{"compound": "hexagonal chromium disilicide", "system": "-0.75% biaxial strain in the (0001) plane", "method": "LDA", "calculated band gap Eg [eV]": 0.33, "measured": "unstrained CrSi2 (hexagonal C40, P6222): band gap = 0.4 eV (quoted from earlier experiments)"}
{"compound": "CoPdNi2Si4", "space_group": "Pm", "system": "-3% biaxial strain in the (001) plane", "method": "PBEsol", "calculated band gap Eg [eV]": 0.00}
{"compound": "C14H10Ga2Cl4O4", "space_group": "P-1", "method": "HSE06+D3(BJ)", "calculated band gap Eg [eV]": 4.13}
{"compound": "InAlAs2", "space_group": "P3m1", "system": "-2% biaxial strain in the (11-20) plane", "method": "DD-RSH-CAM", "calculated band gap Eg [eV]": 1.43}
{"compound": "MgVO3", "space_group": "Cmcm", "system": "-1% biaxial strain in the (010) plane", "method": "DSH", "calculated band gap Eg [eV]": 7.05}
{"compound": "Nb2FeIr", "space_group": "P4/mmm", "method": "PBEsol+DMFT", "calculated band gap Eg [eV]": 0.00}
{"compound": "calcium nickel nitride (CaNiN)", "space_group": "P42/mmc", "method": "r2SCAN", "calculated band gap Eg [eV]": 0.00}
{"compound": "TiNbMoCo", "space_group": "Imm2", "method": "HSE06", "calculated band gap Eg [eV]": 0.00}
{"compound": "NbV5", "space_group": "Cmmm", "method": "HSE12s", "remark": "doubtful: it relaxed to a cell whose proportions differ from the given one's by over 8%", "calculated band gap Eg [eV]": 0.00}
{"compound": "Ba2SrPbS4", "space_group": "P2/m", "method": "SCAN+rVV10", "calculated band gap Eg [eV]": 2.51}
{"compound": "WV2S2Se4", "space_group": "P3m1", "method": "PBEsol", "calculated band gap Eg [eV]": 0.00}
{"compound": "Zn6Hg2S6TeSe", "space_group": "Imm2", "system": "+1.6% biaxial strain in the (001) plane, other dimensions held", "method": "HSE06", "calculated band gap Eg [eV]": 1.55}
{"compound": "Y2Ga2Se", "space_group": "R-3m", "method": "HSE06", "calculated band gap Eg [eV]": 0.00}
{"compound": "C6H2B2Cl2S4", "space_group": "P-1", "system": "at 2 GPa", "method": "B3LYP", "calculated band gap Eg [eV]": 4.08}
{"compound": "Tl2O2ClBr", "space_group": "Pmm2", "method": "rev-vdW-DF2", "calculated band gap Eg [eV]": 0.58}
{"compound": "InGaB4As6", "space_group": "Cm", "system": "-3% uniaxial strain along [001], other dimensions held", "method": "TASK", "calculated band gap Eg [eV]": 0.65}
{"compound": "CsPbInCl6", "space_group": "P312", "system": "+0.75% biaxial strain in the (0001) plane", "method": "WC", "calculated band gap Eg [eV]": 3.42}
{"compound": "β-gallium(II) sulfide", "space_group": "P63/mmc", "system": "+1.5% uniaxial strain along [11-20]", "method": "r²SCAN+D3(BJ)", "calculated band gap Eg [eV]": 1.80, "measured": "unstrained GaS (P63/mmc): band gap = 2.5 eV"}
{"compound": "neptunium diarsenide (NpAs2)", "space_group": "P4/nmm", "method": "HSE06", "calculated band gap Eg [eV]": 0.00}
{"compound": "GdAuOSe", "space_group": "P4/nmm", "method": "HSE06", "calculated band gap Eg [eV]": 1.21}
{"compound": "BaAl2HfO6", "space_group": "P21/c", "system": "at 2.5 GPa", "method": "HSE06", "calculated band gap Eg [eV]": 5.54}
{"compound": "NiTa2Cl12", "space_group": "P-1", "system": "-3.6% uniaxial strain along [100], other dimensions held", "method": "evGW0@r²SCAN", "calculated band gap Eg [eV]": 4.52}
{"compound": "Pb5Se2I6", "space_group": "C2/m", "method": "rev-vdW-DF2", "calculated band gap Eg [eV]": 1.51}
{"compound": "C2H6Zn", "space_group": "P21/c", "system": "at 3 GPa", "method": "rMGGAC", "calculated band gap Eg [eV]": 4.63}
{"compound": "Sb4N6S", "space_group": "Pnnm", "method": "TASK", "calculated band gap Eg [eV]": 1.56}
{"compound": "CuCrO2", "space_group": "P63/mmc", "system": "+1.5% biaxial strain in the (0001) plane, other dimensions held", "method": "TM", "calculated band gap Eg [eV]": 1.40, "measured": "unstrained CuCrO2 (R-3m): band gap = 3.2 eV"}
{"compound": "Ag5Al6", "space_group": "Immm", "system": "on the lattice of Ir5Al6", "method": "TM", "calculated band gap Eg [eV]": 0.00}
{"compound": "Ba6Ni5Se15", "space_group": "R32", "method": "HSE06", "remark": "doubtful: a missing or small moment may come from starting with too little spin, or none", "calculated band gap Eg [eV]": 0.00}
{"compound": "MgFe2O4", "space_group": "Fd-3m", "method": "LDA", "remark": "not the ground state", "calculated band gap Eg [eV]": 0.00}
{"compound": "CsAuSe2", "space_group": "P4/mbm", "method": "GW (G0W0 from r²SCAN)", "calculated band gap Eg [eV]": 2.26}
{"compound": "Mg2BeZn2Te5", "space_group": "I-4m2", "method": "MN15", "calculated band gap Eg [eV]": 3.80}
{"compound": "Ca2PdPt5Al4", "space_group": "Cmmm", "method": "HSEsol", "calculated band gap Eg [eV]": 0.00}